DFT results

Within DFT-PBEsol, LuF<sub>3</sub> [Pm-3m] (+2.4% axial strain in the [001] direction) is found to have a wavenumber of the lowest-lying optical phonon at the Brillouin zone centre (negative if imaginary) of 97.27 1/cm, a direction-averaged optical dielectric constant of 2.021, a direction-averaged n(0) of 1.422 and an optical birefringence (extraordinary minus ordinary) of 0.003. As measured, unstrained LuF3 (Pnma) has an electronic permittivity of 2.367 (along b, 295 K, polarized infrared reflectance) and a refractive index of 1.525 (at 589 nm, only one index listed). Within rVV10, Zn<sub>4</sub>RuLu [F-43m] is found to have a wavenumber of the lowest-lying optical phonon at the Brillouin zone centre (negative if imaginary) of 88.33 1/cm.